{"formula": "C14H12O8S4", "sg": "P-1", "xc": "HSE06+D3", "calculated minimum direct band gap [eV]": 1.740}
{"formula": "C2I4O2Pt2", "sg": "C2/c", "xc": "HSE06+D3", "calculated minimum direct band gap [eV]": 2.754}
{"formula": "rhombohedral La2STe2", "sg": "R-3m", "case": "+3% biaxial strain in the (0001) plane", "xc": "HSE06+D3", "calculated minimum direct band gap [eV]": 2.068, "mh* (harmonic average over directions) [m₀]": 1.318, "strain energy per atom [meV per atom]": 11.47, "half-trace of the in-plane stress tensor (compression negative) [GPa]": 1.686}
{"formula": "SrCd2As2", "sg": "P-3m1", "xc": "r2SCAN", "calculated minimum direct band gap [eV]": 0.662}
{"formula": "tetragonal ordered Mg0.5Zn0.5O", "sg": "I-42d", "case": "+1.5% biaxial strain in the (001) plane, other dimensions held", "xc": "GW (G₀W₀@PBE)", "calculated minimum direct band gap [eV]": 3.636, "experiment": "Mg0.5Zn0.5O (alloy, P63mc): band gap 4.5 eV (film)"}
{"formula": "monoclinic C6H4Br2O2Se", "sg": "Pc", "xc": "DD-r²SCANH", "calculated minimum direct band gap [eV]": 5.434}
{"formula": "monoclinic SnSe (tin selenide)", "sg": "P21/m", "case": "-2% uniaxial strain along [100]", "xc": "HISS+SOC", "calculated minimum direct band gap [eV]": 0.994, "mh* (harmonic average over directions) [m₀]": 0.132, "experiment": "unstrained SnSe (orthorhombic layered Pmcn, Pnma): smallest direct gap 1.05 eV (300 K, polarised white-light reflection/transmission); unstrained SnSe (orthorhombic, Pnma): hole mass 0.15 m_e (density-of-states)"}
{"formula": "Ag2ZnSnSTe3", "sg": "Cm", "case": "-2% biaxial strain in the (001) plane", "xc": "HSE06", "calculated minimum direct band gap [eV]": 0.463}
{"formula": "tetragonal BaHLuTe2", "sg": "P4/mmm", "case": "on the lattice of BaLuTe2F", "xc": "HSE06", "calculated minimum direct band gap [eV]": 1.611, "G_VRH [GPa]": 25.25, "Hill Young's modulus EH [GPa]": 61.85, "elastic tensor component C33 [GPa]": 74.47, "elastic tensor component C44 [GPa]": 16.48, "ν_VRH": 0.224}
{"formula": "triclinic Rb2S4SeTe", "sg": "P1", "case": "+1.2% uniaxial strain along [001]", "xc": "HSE06", "calculated minimum direct band gap [eV]": 2.076, "strain energy per atom [meV per atom]": 0.153, "axial stress under uniaxial loading (tensile positive) [GPa]": 0.124}
{"formula": "orthorhombic GaInO4Sr", "sg": "Imma", "xc": "HSE06", "calculated minimum direct band gap [eV]": 3.379}
{"formula": "orthorhombic PbS2Sn", "sg": "Amm2", "case": "-1% biaxial strain in the (001) plane", "xc": "evGW@r²SCAN", "remark": "doubtful: the k-points may have missed a band edge, or a crossing of bands", "calculated minimum direct band gap [eV]": 1.421}
{"formula": "cubic perovskite rubidium lead trichloride", "xc": "PBEsol", "calculated minimum direct band gap [eV]": 1.830}
{"formula": "trigonal GaIn2SSe2", "sg": "P3m1", "xc": "r²SCAN50", "calculated minimum direct band gap [eV]": 3.576}
{"formula": "rhombohedral Al2Ga2P3Sb", "sg": "R3m", "xc": "HSE06", "calculated minimum direct band gap [eV]": 0.835}
{"formula": "rhombohedral aluminum carbide", "sg": "R-3m", "case": "+2.25% shear strain between [0001] and [11-20]", "xc": "SOGGA", "calculated minimum direct band gap [eV]": 1.800}
{"formula": "orthorhombic HgMgTe4Zn2", "sg": "Amm2", "xc": "MN12-SX", "calculated minimum direct band gap [eV]": 1.335}
{"formula": "trigonal GaN6Sc4Y", "sg": "P3m1", "xc": "TPSSh", "calculated minimum direct band gap [eV]": 1.853}
{"formula": "C7H5N", "sg": "Pc", "xc": "HISS", "calculated minimum direct band gap [eV]": 4.995, "mh* (harmonic average over directions) [m₀]": 5.445}
{"formula": "trigonal BeCd5S5Te", "sg": "P3m1", "xc": "M08-HX", "calculated minimum direct band gap [eV]": 2.849}
{"formula": "orthorhombic C6H11AuCl2S3", "sg": "P212121", "case": "-1% uniaxial strain along [001]", "xc": "LDA", "calculated minimum direct band gap [eV]": 3.162}
{"formula": "monoclinic C22H18B2", "sg": "P21/c", "case": "at 4 GPa", "xc": "HSE06+D3", "calculated minimum direct band gap [eV]": 2.784, "mh* (harmonic average over directions) [m₀]": 2.161}
{"formula": "triclinic Cl5LiSn2", "sg": "P1", "case": "+3% biaxial strain in the (001) plane", "xc": "HSE06", "calculated minimum direct band gap [eV]": 3.290}
{"formula": "cubic As4S8Sn", "sg": "F-43m", "case": "at 4.5 GPa", "xc": "r2SCAN", "calculated minimum direct band gap [eV]": 1.613}